First-principles data

Within r²SCAN+D3(BJ), C18H16N4O2 (P-1) is found to have a cell volume per atom of 8.9 Å³ per atom. When it is measured, the volume is 9.82 Å³/atom (293 K, diffraction). Within PBEsol+D3(BJ), MgCuSTe (P4/mmm) (at 1.5 GPa) is found to have a cell volume per atom of 18.2 Å³ per atom. ordered In0.875Al0.125As (Amm2) was studied in r2SCAN, where its cell volume per atom equals 27.7 Å³ per atom. Within PBEsol, HfScIr2 (P42/mmc) is found to have a cell volume per atom of 16.8 Å³ per atom. TlPdF3 (Pm-3m) was studied in TM, where its cell volume per atom equals 15.5 Å³ per atom. Within PBEsol, ordered CdSe0.25S0.25Te0.5 (I-4) is found to have a cell volume per atom of 30.2 Å³ per atom. Au2Mg intermetallic (P63/mmc) was studied in PBEsol, where its cell volume per atom equals 17.1 Å³ per atom. Within r2SCAN, TaMnNi5Rh intermetallic (Pmmm) is found to have a cell volume per atom of 12.1 Å³ per atom. Within LAK, rutile SnO2 (P42/mnm) is found to have a cell volume per atom of 12.2 Å³ per atom. As measured, it has a volume of 11.92 Å³/atom (diffraction). Within PBEsol, ErZrBi intermetallic (P4/nmm) (at 1.5 GPa) is found to have a cell volume per atom of 25.8 Å³ per atom. the titanium molybdenum sulfide TiMo2S8 (P-3m1) was studied in r²SCAN+D3(BJ), where its cell volume per atom equals 23.5 Å³ per atom. Cd2Hg3ZnS6 (Cm) (at 2 GPa) was studied in MACE-MPA-0+D3(BJ) (machine-learned potential), where its cell volume per atom equals 23.8 Å³ per atom. Within HISS, ZnGaSnAs3 (Imm2) is found to have a cell volume per atom of 24.2 Å³ per atom. Within PBEsol, PdGeS (Pca21) (-0.75% biaxial strain in the (010) plane) is found to have a cell volume per atom of 16.6 Å³ per atom. Within AM05, the tantalum niobium indium carbide TaNbInC (P-3m1) is found to have a cell volume per atom of 15.3 Å³ per atom. In3GaTe2S2 (F222) (at 6 GPa) was studied in MACE-MPA-0 (machine-learned potential), where its cell volume per atom equals 24.2 Å³ per atom.